Q: What does r2SCAN+D3(BJ) give for AlBiSe [P21/m] (under uniaxial strain of +2.4% in the [010] direction)?
A: The longest Se–X distance (X = first-shell neighbor) is 2.498 Å and the mean lateral strain ε_lat is -0.746 %.

Q: What does DFT (PBEsol) give for In4NP2As [P3m1]?
A: The formation energy per atom is -0.01 eV/atom.

Q: What does DFT (r2SCAN) give for Sn3GeSe4 [Cm] (remark: without LO-TO splitting)?
A: The highest phonon wavenumber at q = 0 (without LO–TO splitting) is 232 cm^-1.

Task: estimate the DFT (r2SCAN) result for NbRh2Al3 [P4/mmm].
Answer: lattice parameter a 2.950 Å, c-axis length 9.896 Å, mass per unit volume 7.321 g/cc and nearest-neighbor distance averaged over all atoms 2.612 Å

Q: What does HLE17 give for TlGa3Al2N6 [P3m1]?
A: The electron effective mass is 0.19 m0.

Task: estimate the DFT (r2SCAN) result for BaAl2PtSi [I4mm].
Answer: average volume per atom 21.1 A^3/atom

Task: estimate the r2SCAN-L result for β-MoB2 [R-3m] (at 10 GPa).
Answer: average volume per atom 8.9 A^3/atom
Experiment gives MoB2 (P6/mmm) at ambient pressure a volume of 8.14 Å³/atom (diffraction).

Q: What does TPSS give for Pb3STeSe [Cmcm]?
A: The orientationally averaged effective hole mass (harmonic average) is 0.155 m0.

Task: estimate the DFT (r2SCAN) result for Nb3W2Mo [Amm2].
Answer: EPC constant λ 0.294 and average distance an electron travels between collisions at room temperature 13.23 nm

Task: estimate the MACE-MPA-0 (machine-learned potential) result for Ti3TaGa2N2 [P3m1].
Answer: C44 107.2 GPa, ν_VRH 0.250, longitudinal sound velocity vl (polycrystalline) 6.186 km s⁻¹, polycrystalline transverse sound velocity 3.571 km s⁻¹ and θD from elastic constants 498.1 K

Q: What does r2SCAN+D3(BJ) give for Na2ThBr3Cl3 [P31m]?
A: The highest Gamma-point phonon wavenumber of the calculated cell is 267.6 cm^-1 and the ΔE_mix vs. P-31m Na2ThBr6 and P-31m Na2ThCl6 is 0.933 meV atom⁻¹.

Q: What does hybrid DFT (HSE06) give for CuGaSeTe [I212121] (+0.8% biaxial strain in the (100) plane)?
A: The computed minimum direct band gap is 1.167 eV, the strain energy is 0.621 meV atom⁻¹ and the ⟨σ∥⟩ (tension positive) is 0.595 GPa.
Measurements on CuGaSeTe (I-42d) find a band gap of 1.4 eV (film, optical transmittance and reflectance).